Calculated properties

With r2SCAN, we obtain for SrLa2Ta2N6 (space group I4/mmm) a density of 7.95 g/cm^3, a formation energy with respect to competing phases of -9 meV/atom and a cohesive energy per atom of 6.46 eV/atom.
Calculations on kagome-staircase V2Ni3O8 with r2SCAN yield a shear modulus μ of 72 GPa and an E of 185 GPa.
Calculations on HgHf (space group P4/nmm) with r2SCAN+rVV10 yield a magnetic moment per atom of 0.00 μ_B/atom.
With HSE06, we obtain for y-Y2Si2O7 a magnetic moment per atom of 0.00 μ_B/atom.
Calculations on YKTe2 (space group R-3m) with diffusion Monte Carlo on cohesion (with LDA's fixed nodes, against r2SCAN+rVV10) yield a cohesive energy correction ΔE_coh from diffusion quantum Monte Carlo of 0.05 eV/atom.
With r2SCAN+rVV10, we obtain for AsTe3 (space group R-3m) a volume of 28.5 Å³/atom.
With HSE06, we obtain for Cr2ZnO4 (space group Fd-3m) a largest local moment of 2.45 μ_B, a magnetic polarization J of 0.00 T and an energy of the lowest non-ferromagnetic order relative to the ferromagnetic state of -29 meV per magnetic atom.
Calculations on VTiMgO4 (space group Imma) (start: HSE06) with spin-polarised G0W0@HSE06 yield an onset of empty d states above E_C in HSE06-based G0W0 of 0.00 eV.
Calculations on alpha-Al2O3 (space group R-3c) with HSE06 yield a calculated minimum vertical gap between the valence and conduction bands of 8.16 eV. Experiment gives it a band gap of 8.8 eV.
With r2SCAN, we obtain for Mg6Ge2Si (space group Immm) a formation energy from the elements of -0.31 eV/atom.
Calculations on Ga2Co3Fe3 (space group Pmmm) with r2SCAN yield a largest local moment of 2.95 μ_B, a magnetic polarization J of 1.50 T, an abs((N_↑ − N_↓)/(N_↑ + N_↓)) at E_F of 12 % and an energy of the lowest non-ferromagnetic order relative to the ferromagnetic state of 97 meV per magnetic atom.
With r2SCAN, harmonic, we obtain for SnNaF5 (space group C2/c) a min. optical phonon freq. at Γ (DFT-r2SCAN, neg. if imag.) of 23 1/cm, a highest Γ-point phonon frequency without LO-TO splitting (r2SCAN) of 631 1/cm, a r2SCAN minimum phonon frequency ω_min over cell-doubling modes (< 0 if imaginary) of -14 1/cm and a maximum phonon energy ħω_max (r²SCAN) of 678 1/cm.
With r2SCAN+rVV10, we obtain for TaNi2Te2 (space group Pnma) a shear modulus μ of 28 GPa and an E of 72 GPa.
Calculations on Cr3CAs (space group Cmcm) with r2SCAN yield a magnetic moment per atom of 0.60 μ_B/atom.
With r2SCAN, we obtain for Na2H5B (space group Cm) a magnetic moment per atom of 0.00 μ_B/atom.
Calculations on hexagonal RhB with the RPA on formation and cohesion (on r2SCAN's orbitals) yield a RPA cohesive energy of 5.97 eV/atom and a RPA formation energy of -0.35 eV/atom.
Calculations on Mn7P6O24 (space group P-1) with r2SCAN+U yield a density of 3.69 g/cm^3 and a formation energy with respect to competing phases of 5 meV/atom.
Calculations on VBa3O6 (space group P-1) with r2SCAN yield a formation energy from the elements of -2.65 eV/atom.
Calculations on ErLaO3 (space group Pnma) with HSE06 yield a density of 7.91 g/cm^3 and a formation energy with respect to competing phases of 21 meV/atom.
With HSE06, with r2SCAN's spin-orbit correction, we obtain for Cd3Te2Se (space group Cc) a calculated bandgap of the PV cell absorber of 1.20 eV.
With r2SCAN, we obtain for Pb4Pd3La4 (space group R3) a calculated E_gap of 0.00 eV.
Calculations on AsPO5 (space group P2_12_12_1) with HSE06 yield a calculated minimum vertical gap between the valence and conduction bands of 4.57 eV.
With r2SCAN+rVV10, we obtain for SnIn2ZnP4 (space group I-4) a volume of 23.9 Å³/atom.
Calculations on Li4PdAl3 (space group P-4m2) with the RPA on formation and cohesion (on r2SCAN's orbitals) yield a RPA cohesive energy of 2.75 eV/atom and a RPA formation energy of -0.38 eV/atom.
Calculations on Ga2Y (space group P6/mmm) with r2SCAN yield a bulk modulus of 82 GPa.
With r2SCAN, we obtain for rocksalt SrO a density of 5.01 g/cm^3 and a cohesive energy per atom of 5.29 eV/atom. As measured, SrO (Fm-3m) has a density of 4.9 g/cm³ and a cohesive energy of 239.8 kcal/mol (atomization energy per formula unit).
Calculations on the (001) surface of KCuSe2 (space group Pmmm) with r2SCAN+rVV10 yield a WF of 3.16 eV.
With r2SCAN, we obtain for AlMgLiH6 (space group P6_3) a magnetic moment per atom of 0.00 μ_B/atom.
Calculations on Fe7Ti3O15 (space group Cc) with HSE06 yield a Heyd–Scuseria–Ernzerhof (HSE06) bulk modulus B of 196.7 GPa, a G_HSE06 of 77 GPa and an elastic modulus E at the HSE06 level of 204 GPa.
With r2SCAN+DMFT at 600 K with a fixed double counting, paramagnetic, we obtain for MnCrB2 (space group Amm2) a DMFT gap in the paramagnetic phase of 0.0 eV, a largest DMFT instantaneous local moment m_inst along the spin quantisation axis of 2.17 μ_B and a largest dynamically screened local magnetic moment along a single axis in the paramagnetic phase (DMFT) of 1.16 μ_B.
With r2SCAN+rVV10, we obtain for Nb3Te2 (space group I4/mmm) a density of 7.86 g/cm^3, a formation energy with respect to competing phases of 0 meV/atom, a cohesive energy per atom of 5.48 eV/atom and a DOS at E_F of 0.51 per eV per atom.
Calculations on the (310) TiZr3O surface (space group Pm-3m) with r2SCAN yield a surface energy γ of 1.88 J/m².